In the lab, ZrTe2 (P-3m1) shows a formation enthalpy of -294.1 kJ/mol (powder, 298.15 K, fluorine combustion calorimetry). When ZrTe2 in P-3c1, no. 165 is calculated with r2SCAN+rVV10, the formation energy is -1.03 eV/atom. When Zr2GeO6 in P2/c, no. 13 (element: O, temperature: 1200, vacancies: 2) is calculated with PET-MAD corrected by r2SCAN, by classical dynamics, the log10 of O's tracer diffusion coefficient (or its upper limit) at 1200 K with 2% of its sites empty, in dynamics under a potential corrected by DFT is -7.35 cm²/s, the log ionic conductivity of O (or its upper limit) at 1200 K with 2% of its sites empty is -1.27 log₁₀ of S/cm and the activation energy of O's diffusion with 2% of its sites empty, in dynamics under a potential corrected by DFT is 0.73 eV. We ran r2SCAN meta-GGA on CsAgTe in P2_13, no. 198 and found that its energy above competing phases is 29 meV/atom. When Zn4PS2Br in I-42m, no. 121 is calculated with r2SCAN meta-GGA, the volume is 21.2 Å³/atom. We ran r2SCAN meta-GGA on the MnCoGe2 (100) surface in P2_1, no. 4 and found that its surface energy is 0.96 J/m2. We ran r2SCAN meta-GGA on Ti3SnO in Cmcm, no. 63 and found that its shear modulus is 48 GPa and its Young's modulus is 130 GPa. We ran r2SCAN+rVV10 on ordered KTe0.5Se1.5 in P2_13, no. 198 and found that its formation energy is -0.77 eV/atom. When BaPtSi in Cmce, no. 64 is calculated with r2SCAN meta-GGA, the formation energy is -1.01 eV/atom.